DFT results

Task: estimate the revM06 result for tetragonal perovskite BaTiO3.
Answer: calculated widest gap near the Fermi level 5.354 eV and calculated gap between filled and empty levels 5.354 eV
Experiment gives it a band gap of 3.3 eV (n-type).

Q: What does HISS give for an Au_Zn center in monoclinic ZnWO4 (1 in 4) (remark: doubtful)?
A: The calculated widest gap near the Fermi level is 2.176 eV.

Task: estimate the r2SCAN+D3(BJ)-ATM result for scheelite-type YVO4 in I41/a.
Answer: calculated widest gap near the Fermi level 3.180 eV and calculated gap between filled and empty levels 3.180 eV
Measurements on YVO4 (zircon, I41/amd) find a band gap of 3.8 eV (single crystal, optical absorption and reflectance).

Task: estimate the HSE result for Co1 O6 Re1 Sr2 in P21/c (remark: not the ground state; doubtful).
Answer: calculated widest gap near the Fermi level 0.710 eV, calculated gap between filled and empty levels 0.710 eV and largest spin moment on one atom 2.713 μB

Q: What does optB88-vdW give for an In_Al center in YAP (YAlO3) (25% In)?
A: The calculated widest gap near the Fermi level is 5.046 eV and the calculated gap between filled and empty levels is 5.046 eV.

Q: What does HSE06+D3(BJ) give for a Sb_S center (next to 1 Hf and 2 Zr) in Hf1 S4 Se4 Zr3 in P3 (1 in 12) (remark: doubtful)?
A: The calculated widest gap near the Fermi level is 0.440 eV.

Task: estimate the HSE result for a Pb_Si center in full-Heusler ZrFe2Si (1 in 8).
Answer: calculated widest gap near the Fermi level 1.955 eV and calculated gap between filled and empty levels 1.955 eV

Task: estimate the DSH result for a V_Ga[0] center (site 1 of 2) in Ga1 In2 N3 in R3 (24-atom cell).
Answer: calculated widest gap near the Fermi level 0.903 eV, calculated gap between filled and empty levels 0.903 eV, net spin moment of the cell 3 μB and largest spin moment on one atom 0.751 μB

Task: estimate the HSE result for MgCd5Se4Te2 in P3m1.
Answer: calculated widest gap near the Fermi level 1.082 eV and calculated gap between filled and empty levels 1.082 eV

Task: estimate the r2SCANh result for Si substituting for P in AgZnPO4 in I-4 (1 in 5).
Answer: calculated widest gap near the Fermi level 2.732 eV, calculated gap between filled and empty levels 0.352 eV, net spin moment of the cell 1 μB and largest spin moment on one atom 0.130 μB

Q: What does HSE give for a Li_P center in Ag1 Cu2 P1 S4 in Pmn21 (1 in 4) (remark: doubtful: this method may have relaxed the cell to another structure than the given one)?
A: The calculated widest gap near the Fermi level is 1.547 eV and the calculated gap between filled and empty levels is 0.051 eV.

Task: estimate the DFT-LDA result for a Ga_Si center (site 6 of 9) in Si in P21/m (1 in 36).
Answer: calculated widest gap near the Fermi level 0.577 eV and calculated gap between filled and empty levels 0.000 eV
In experiments on undoped Si (diamond structure, Fd-3m), the band gap is 1.12 eV.

Task: estimate the DD-r2SCANH result for a Se_Cl center (6-fold site) in Cl2 Rb1 in I4/mmm (1 in 20) (remark: doubtful).
Answer: calculated widest gap near the Fermi level 2.744 eV

Q: What does HSE give for Ge3 Si7 Sn2 in Pm?
A: The calculated widest gap near the Fermi level is 0.887 eV and the calculated gap between filled and empty levels is 0.887 eV.

Q: What does HSE give for Cd1 Mg1 S4 Zn2 in I-42m?
A: The calculated widest gap near the Fermi level is 3.216 eV and the calculated gap between filled and empty levels is 3.216 eV.

Q: What does HSE give for Bi3 In1 Se6 in Cmc21?
A: The calculated widest gap near the Fermi level is 1.464 eV and the calculated gap between filled and empty levels is 1.464 eV.
When Bi1.5In0.5Se3 (alloy, R-3m) is measured, the band gap is 0.6 eV (film, optical).

Q: What does DSH give for Bi1 Ca4 I1 Te2 in I4/mmm?
A: The calculated widest gap near the Fermi level is 1.875 eV and the calculated gap between filled and empty levels is 1.875 eV.

Q: What does r²SCAN give for Ca2 Mn1 O3 in P-3m1?
A: The calculated widest gap near the Fermi level is 1.917 eV and the calculated gap between filled and empty levels is 1.917 eV.

Q: What does r2SCAN+D3(BJ)-ATM give for a Cu_Cd center (site 2 of 2) in ordered Cd0.4Zn0.6Se in R3m (1 in 6)?
A: The calculated widest gap near the Fermi level is 1.153 eV and the calculated gap between filled and empty levels is 0.000 eV.

Q: What does GGA-PBEsol give for a Mo_W center in In1 O8 Sc1 W2 in P-3m1 (16.7% Mo)?
A: The calculated widest gap near the Fermi level is 3.067 eV and the calculated gap between filled and empty levels is 3.067 eV.

Task: estimate the vdW-DF-C09 result for Ba3NiGe2O8 in P-3m1 (remark: doubtful).
Answer: calculated widest gap near the Fermi level 1.429 eV

Q: What does r²SCAN give for a V_As[0] center (next to 2 Al and 2 Ga) in Al5 As2 Ga1 P4 in Cm (36-atom cell)?
A: The calculated widest gap near the Fermi level is 0.915 eV and the calculated gap between filled and empty levels is 0.000 eV.

Q: What does DSH give for Al2 Fe3 Si3 in P-1?
A: The calculated widest gap near the Fermi level is 0.978 eV and the calculated gap between filled and empty levels is 0.978 eV.
When it is measured, the band gap is 0.18 eV (polycrystal, Arrhenius plot of resistivity).

Task: estimate the optB88-vdW result for a neutral S vacancy (site 2 of 3) in MgCd4S5 in I-4m2 (30-atom cell).
Answer: calculated widest gap near the Fermi level 1.536 eV and calculated gap between filled and empty levels 1.536 eV

Task: estimate the r2SCAN50 result for vanadium on the Ti site in O5 Sr3 Ti1 in I4/mcm (1 in 4).
Answer: calculated widest gap near the Fermi level 7.003 eV, calculated gap between filled and empty levels 7.003 eV, net spin moment of the cell 1 μB and largest spin moment on one atom 0.796 μB

Task: estimate the HISS result for a nanosheet of Bi2 I2 S1 Se1.
Answer: calculated widest gap near the Fermi level 2.458 eV and calculated gap between filled and empty levels 2.458 eV

Task: estimate the HSE result for a Fe_Co center (site 2 of 2) in B2 Co2 O5 in P-1 (1 in 8).
Answer: calculated widest gap near the Fermi level 3.383 eV, calculated gap between filled and empty levels 3.383 eV, net spin moment of the cell 25 μB and largest spin moment on one atom 3.571 μB

Q: What does r2SCAN+D3(BJ)-ATM give for a Cl_O center (site 3 of 3) in Ge2 Lu2 O7 in C2/m (1 in 21)?
A: The calculated widest gap near the Fermi level is 2.120 eV and the calculated gap between filled and empty levels is 1.116 eV.

Q: What does r²SCAN give for a V_Rb[0] center in At3 K1 Rb2 in P-3m1 (24-atom cell)?
A: The calculated widest gap near the Fermi level is 3.612 eV and the calculated gap between filled and empty levels is 0.000 eV.

Q: What does r2SCAN+D3(BJ) give for a Pt_Al center (site 2 of 2) in Al2 Ca1 O4 in P21/m (12.5% Pt)?
A: The calculated widest gap near the Fermi level is 1.594 eV and the calculated gap between filled and empty levels is 1.324 eV.

Task: estimate the GW (G0W0@r2SCAN) result for In2Ga5P2As5 in P1.
Answer: calculated widest gap near the Fermi level 1.345 eV and calculated gap between filled and empty levels 1.345 eV

Task: estimate the HSE result for a V_Zn[0] center in N2 Ti1 Zn1 in I-42d (40-atom cell).
Answer: calculated widest gap near the Fermi level 1.974 eV, calculated gap between filled and empty levels 0.000 eV, net spin moment of the cell 2 μB and largest spin moment on one atom 0.341 μB